Calculated properties

When the point defect Ce_Ca in brownmillerite-type Ca2Al2O5 (substitution level 1/8) is calculated with hybrid DFT (HSE06), the theoretical widest gap near the Fermi level is 2.160 eV, the theoretical gap between filled and empty levels is 1.015 eV, the net spin moment of the cell is 2 μB and the largest spin moment on one atom is 1.094 μB.

We ran PBEsol+D3 on the point defect Bi_Be in B3 BeS (substitution level 1/16) (remark: doubtful: the moment doesn't fit the electron count, so bands are partly filled on this k-mesh) and found that its theoretical widest gap near the Fermi level is 1.627 eV and its theoretical gap between filled and empty levels is 0.000 eV. Measurements on undoped BeS (F-43m) find a band gap of 5.5 eV.

We ran DFT-PBEsol on the point defect S_O (site 8 of 9) in La4Y2O9 [P1] (substitution level 1/18) and found that its theoretical widest gap near the Fermi level is 3.567 eV and its theoretical gap between filled and empty levels is 3.567 eV.

When a neutral N vacancy (site 2 of 2) in Al4N3P [Cmc21] (48-atom cell) is calculated with hybrid DFT (HSE06), the theoretical widest gap near the Fermi level is 1.200 eV, the theoretical gap between filled and empty levels is 1.200 eV, the net spin moment of the cell is 1 μB and the largest spin moment on one atom is 0.051 μB.

We ran hybrid DFT (HSE06) on In2Ga5As6Sb [R3m] and found that its theoretical widest gap near the Fermi level is 0.290 eV and its theoretical gap between filled and empty levels is 0.290 eV.

We ran hybrid DFT (HSE06) on Ruddlesden–Popper K2SrTa2O7 and found that its theoretical widest gap near the Fermi level is 3.534 eV and its theoretical gap between filled and empty levels is 3.534 eV. Experimentally, it has a band gap of 3.8 eV (powder, diffuse reflectance).

When the point defect K_Cs in Cs2CoS2F [P-3m1] (substitution level 1/8) is calculated with HISS, the theoretical widest gap near the Fermi level is 2.599 eV and the theoretical gap between filled and empty levels is 2.599 eV.

When the point defect As_Ge (site 2 of 2) in GeNO2 [Pm] (substitution level 1/8) is calculated with rev-vdW-DF2, the theoretical widest gap near the Fermi level is 1.687 eV and the theoretical gap between filled and empty levels is 0.311 eV.

When In2Al2AsSb3 [Pm] is calculated with hybrid DFT (HSE06), the theoretical widest gap near the Fermi level is 0.381 eV and the theoretical gap between filled and empty levels is 0.381 eV.

We ran PBEsol0 on CsGaSe2 [C2/c] and found that its theoretical widest gap near the Fermi level is 4.036 eV and its theoretical gap between filled and empty levels is 4.036 eV.

When the point defect Hf_La in double perovskite MgLa2GeO6 (substitution level 1/8) is calculated with hybrid DFT (HSE06), the theoretical widest gap near the Fermi level is 5.964 eV and the theoretical gap between filled and empty levels is 0.000 eV.

When the point defect Ga_Sn in Be2Sn2P3As [C2] (substitution level 1/8) is calculated with hybrid DFT (HSE06), the theoretical widest gap near the Fermi level is 1.392 eV and the theoretical gap between filled and empty levels is 0.000 eV.

When Mg2CuGaS4 [I-42m] is calculated with hybrid DFT (HSE06), the theoretical widest gap near the Fermi level is 2.977 eV and the theoretical gap between filled and empty levels is 2.977 eV.

When a neutral Ba vacancy in Ba2BiNbO6 [R-3] (30-atom cell) is calculated with hybrid DFT (HSE06), the theoretical widest gap near the Fermi level is 1.767 eV and the theoretical gap between filled and empty levels is 1.767 eV. In experiments on Ba2BiNbO6 (double perovskite, R-3), the band gap is 2.8 eV (film, 300 K, UV-vis-NIR absorption).

When a neutral O vacancy (next to 1 Cd, 1 Mg and 4 Zn) in MgCdZn2O4 [Cmmm] (32-atom cell) is calculated with hybrid DFT (HSE06), the theoretical widest gap near the Fermi level is 1.942 eV and the theoretical gap between filled and empty levels is 1.942 eV.

We ran AK13 on GeS2 [Fdd2] and found that its theoretical widest gap near the Fermi level is 3.281 eV and its theoretical gap between filled and empty levels is 3.281 eV. Experiment gives GeS2 (phase not stated) a band gap of 3.4 eV.